Simulation summary

MACE-MPA-0 (machine-learned potential) predicts that Sc3Sn [Pm-3m, no. 221] has a longitudinal speed of sound in a polycrystal of 4.879 km/s, a transverse speed of sound in a polycrystal of 2.748 km/s and an elastic Debye temperature of 318.7 K. MACE-MPA-0 (machine-learned potential) gives rock salt scandium phosphide [Fm-3m, no. 225] a longitudinal speed of sound in a polycrystal of 7.710 km/s, a transverse speed of sound in a polycrystal of 4.683 km/s and an elastic Debye temperature of 580.0 K. DFT (PBEsol) predicts that Ca6Si2NF [Fm-3m, no. 225] has a longitudinal speed of sound in a polycrystal of 6.671 km/s, a transverse speed of sound in a polycrystal of 4.193 km/s and an elastic Debye temperature of 497.5 K. PET-OMAD-S (machine-learned potential) predicts that AuPAs [P2_13, no. 198] has a longitudinal speed of sound in a polycrystal of 4.211 km/s, a transverse speed of sound in a polycrystal of 2.018 km/s and an elastic Debye temperature of 255.5 K. MACE-MPA-0 (machine-learned potential) predicts that TiWMn4 [F-43m] has a longitudinal speed of sound in a polycrystal of 5.374 km/s, a transverse speed of sound in a polycrystal of 2.522 km/s and an elastic Debye temperature of 362.9 K. DFT (r2SCAN) gives NbCo2Pt [P4/mmm, no. 123] a longitudinal speed of sound in a polycrystal of 5.802 km/s, a transverse speed of sound in a polycrystal of 3.299 km/s and an elastic Debye temperature of 462.2 K. PET-OMat-S (machine-learned potential) gives NbIrCu4 [F-43m, no. 216] a longitudinal speed of sound in a polycrystal of 5.123 km/s, a transverse speed of sound in a polycrystal of 2.698 km/s and an elastic Debye temperature of 382.3 K. DFT (PBEsol) predicts that CsTmO2 [R-3m] has a longitudinal speed of sound in a polycrystal of 4.200 km/s, a transverse speed of sound in a polycrystal of 2.285 km/s and an elastic Debye temperature of 292.2 K. DFT (r2SCAN) predicts that Ag2Sb2MnTe6 [C2/m, no. 12] has a longitudinal speed of sound in a polycrystal of 3.095 km/s, a transverse speed of sound in a polycrystal of 1.617 km/s and an elastic Debye temperature of 175.6 K. PET-OMat-S (machine-learned potential) predicts that MoGa12 [Im-3] has a longitudinal speed of sound in a polycrystal of 1.784 km/s, a transverse speed of sound in a polycrystal of 1.161 km/s and an elastic Debye temperature of 145.6 K. r2SCAN+rVV10 predicts that Co4InNi [P-6m2, no. 187] has a longitudinal speed of sound in a polycrystal of 5.542 km/s, a transverse speed of sound in a polycrystal of 3.014 km/s and an elastic Debye temperature of 431.8 K. GFN1-xTB (tight binding) gives Pd [Fm-3m] a longitudinal speed of sound in a polycrystal of 3.793 km/s, a transverse speed of sound in a polycrystal of 0.871 km/s and an elastic Debye temperature of 118.0 K. Experiment gives it a longitudinal speed of sound of 4.68 km/s (polycrystal), a transverse speed of sound of 1.958 km/s (298 K, quasi-isotropic) and a Debye temperature of 267 K. PET-OMat-S (machine-learned potential) predicts that MgCuNiIn [F-43m] has a longitudinal speed of sound in a polycrystal of 4.589 km/s, a transverse speed of sound in a polycrystal of 2.375 km/s and an elastic Debye temperature of 318.7 K. PET-OMat-S (machine-learned potential) gives Mn6NiAl [Pm-3, no. 200] a longitudinal speed of sound in a polycrystal of 6.211 km/s, a transverse speed of sound in a polycrystal of 3.558 km/s and an elastic Debye temperature of 525.8 K. DFT (PBEsol) predicts that PtFeCo6 [Cmmm] has a longitudinal speed of sound in a polycrystal of 5.779 km/s, a transverse speed of sound in a polycrystal of 3.068 km/s and an elastic Debye temperature of 455.9 K. DFT (r2SCAN) gives Fe3CoPd2 [C2/m] a longitudinal speed of sound in a polycrystal of 5.065 km/s, a transverse speed of sound in a polycrystal of 2.265 km/s and an elastic Debye temperature of 323.1 K.